DFT results

We ran GGA-PBEsol on KIO2F2 (Pca21) and found that its mean atomic volume is 17 Å^3/atom. In the lab, KIO2F2 (Pca21) shows a volume of 17.53 Å³/atom (diffraction). We ran PET-OMat-S (machine-learned potential) on Eu2PBr (R-3m) and found that its mean atomic volume is 29 Å^3/atom. Experiment gives it a volume of 30.39 Å³/atom (diffraction). We ran r²SCAN on Rb2MnF5 (P4/mmm) (remark: not the ground state) and found that its mean atomic volume is 19 Å^3/atom. We ran Stillinger-Weber (force field) on Cd4Zn6Se3STe6 (Cm) and found that its mean atomic volume is 28 Å^3/atom. We ran r²SCAN on La3RhO7 (Cmcm) and found that its mean atomic volume is 14 Å^3/atom. When BaCaCdAs2 (Cmc21) is calculated with HSE06, the mean atomic volume is 29 Å^3/atom. When NpCu2Ge2 (I4/mmm) is calculated with r²SCAN, the mean atomic volume is 17 Å^3/atom. We ran PET-MAD-S 1.6 (machine-learned potential) on Sc6AsP2Sb2Bi (C2/m) and found that its mean atomic volume is 22 Å^3/atom. We ran PET-MAD-S 1.6 (machine-learned potential) on Ag2SiSeTe2 (Cmc21) and found that its mean atomic volume is 28 Å^3/atom. We ran HSE06 on Cs2PtIClBr2 (Pm) and found that its mean atomic volume is 44 Å^3/atom. When InGaPSb (Pmm2) is calculated with GGA-PBEsol, the mean atomic volume is 27 Å^3/atom. When CuNi5Ag6Al4 (Fmm2) is calculated with HSE06, the mean atomic volume is 14 Å^3/atom.